Within r²SCAN linear response, Monte Carlo, La2NiO4 in I4/mmm is found to have a Néel temperature from linear-response theory of 265 K. In the lab, La2NiO4 (Cmce) shows a Néel temperature of 320 K (roughly, in a field of 1 T, by SQUID magnetometry, on a single crystal).
Within r²SCAN+rVV10, NaAgI2 in I-42d is found to have a formation energy of -0.8 eV atom⁻¹.
Sr3Lu4O9 in C2/m was studied in HSE06 hybrid DFT, where its formation energy equals -3.3 eV atom⁻¹.
LiSrLa3FeO8 in Amm2 was studied in r²SCAN+U, where its magnetic moment per atom equals 0.0 μ_B/atom.
KTaO₃ in No. 221 was studied in HSE06 hybrid DFT, where its computed minimum direct band gap equals 4.24 eV, its mass density equals 7.03 g cm⁻³ and its energy relative to the most stable decomposition products equals -82 meV/atom. Experimentally, KTaO3 (Pm-3m) has a smallest direct gap of 4.15 eV (295 K, spectroscopic ellipsometry) and a density of 7.012 g/cm³ (cubic perovskite).
Within HSE06 hybrid DFT, PbTa(BF4)F6 in P1 is found to have a computed minimum direct band gap of 7.35 eV.
KPtP in No. 198 was studied in r2SCAN meta-GGA, where its magnetic moment per atom equals 0.0 μ_B/atom.
Within r²SCAN+rVV10, ThPtSn in No. 216 is found to have a mean atomic volume of 26 Å3/atom.
Within r²SCAN+rVV10, Cs2HgNiCl6 in I4/mmm is found to have a mass density of 4.45 g cm⁻³, an energy relative to the most stable decomposition products of 91 meV/atom and a cohesion energy of 3.01 eV atom⁻¹.
LuYO2I2 in Pmma was studied in r²SCAN+rVV10, where its mass density equals 6.59 g cm⁻³, its energy relative to the most stable decomposition products equals 1 meV/atom and its cohesion energy equals 5.92 eV atom⁻¹.
Within r²SCAN+U, CaMnO2 in Pmmn is found to have a mean atomic volume of 12 Å3/atom.
Ti₃Sn in No. 221 was studied in r2SCAN meta-GGA, where its formation energy equals -0.3 eV atom⁻¹.
SrHg₂Tl in No. 225 was studied in r2SCAN meta-GGA, where its mean atomic volume equals 28 Å3/atom.
Within r²SCAN+U, LiMg₂Mn₃O₈ in No. 8 (remark: the magnetic order is undecided) is found to have a magnetic moment per atom of 0.7 μ_B/atom.
hexagonal Rb₂MnF₆ was studied in r²SCAN+U+rVV10, where its formation energy equals -3.0 eV atom⁻¹.
Ba₂CdP₂ in No. 36 was studied in r²SCAN+rVV10, where its mass density equals 4.93 g cm⁻³, its energy relative to the most stable decomposition products equals -48 meV/atom and its cohesion energy equals 3.66 eV atom⁻¹.